First-principles data

With r2SCAN, we obtain for tetragonal Be₂Ni₂Ru [I4/mmm, tetragonal] a cell volume per atom of 9.9 A^3/atom.
With r2SCAN+rVV10, we obtain for trigonal Ge₃I₂In₄Se₅ [P3m1, trigonal] a cell volume per atom of 29.0 A^3/atom.
Calculations on AsSeBr [P21/m] with vdW-DF-cx yield a cell volume per atom of 26.0 A^3/atom.
Calculations on tetragonal Be₂GePd₂ [I4/mmm, tetragonal] with r2SCAN yield a cell volume per atom of 12.9 A^3/atom.
With r2SCAN, we obtain for Rb3K8Ca2H7 [I4/mmm] a cell volume per atom of 41.4 A^3/atom.
With r2SCAN+rVV10, we obtain for BiNb6S8 [P-3] a cell volume per atom of 18.0 A^3/atom.
Calculations on Cs4(N3)3Br [P4/mbm] with r2SCAN yield a cell volume per atom of 24.4 A^3/atom.
Calculations on rhombohedral Hg₂Na₃Pb₂Tm [R3̄m, rhombohedral] with r2SCAN yield a cell volume per atom of 25.8 A^3/atom.
Calculations on rhombohedral In₂PbSe₄ [R3̄m, rhombohedral] with r2SCAN+rVV10 yield a cell volume per atom of 26.4 A^3/atom.
With r2SCAN+rVV10, we obtain for tetragonal tantalum borate (TaBO₄) [I4₁/amd, tetragonal] a cell volume per atom of 8.8 A^3/atom. In the lab, TaBO4 (I41/amd) shows a volume of 8.82 Å³/atom (diffraction).
With r2SCAN, we obtain for La2ThIr3C3 [Pmmm] a cell volume per atom of 19.0 A^3/atom.
Calculations on trigonal PtSSe [P3m1, trigonal] with r2SCAN yield a cell volume per atom of 21.6 A^3/atom.